Calculated properties

crystal, symmetry, system, functional, remark, result
scandium ruthenium germanide (ScRuGe), "P-62m, #189", -, r²SCAN, -, G 91 GPa; Young's modulus 229 GPa
silver zinc gallium selenide (AgZnGaSe3), "C222, #21", (011) surface, r2SCAN+rVV10, -, ionization energy 5.8 eV
gadolinium scandium oxide (Gd3Sc5O12), "Ia-3d, #230", -, an estimate of Ce³⁺'s light (PBEsol ΔSCF and a learned potential's force constants), -, estimated Stokes shift of the Ce³⁺ emission 0.22 eV; predicted full width at half maximum of each of the two Ce³⁺ emission sub-bands at 300 K 198 meV
ScInTe3, R3m, -, HSE06+D3, -, average volume per atom 31 Å³/atom
Co2AlSi2, P-3m1, interstitial Se, r²SCAN, "with one Al atom pushed out of its site, with the framework broken", binding energy of a single interstitial Se atom -3.40 eV
zirconium tantalum silicide (Zr3TaSi2), "Fmm2, #42", (113) surface, r²SCAN, -, specific surface energy 2.2 J/m²
zirconium iron silicide (Zr16FeSi7), "I422, #97", -, r²SCAN, -, average volume per atom 19 Å³/atom
Zr-Ni-Ir compound ZrNi4Ir, "F-43m, #216", -, r²SCAN, -, highest magnetic moment on any atom 0.44 Bohr magnetons; Js 0.26 T; absolute spin polarisation at the Fermi level 33 %; ferromagnetic stabilization energy relative to the lowest competing magnetic order 17 meV per magnetic atom
VCrGeC, P-3m1, "(01-12) surface, no spin", r²SCAN, -, specific surface energy 1.9 J/m²
titanium antimonide (Ti5Sb), "Cmmm, #65", -, r²SCAN, -, average volume per atom 18 Å³/atom
barium yttrium selenide (BaY2Se4), "Pnma, #62", -, r²SCAN, -, G 29 GPa; Young's modulus 74 GPa
TiFe5, F-43m, (100) surface, r²SCAN, -, specific surface energy 2.6 J/m²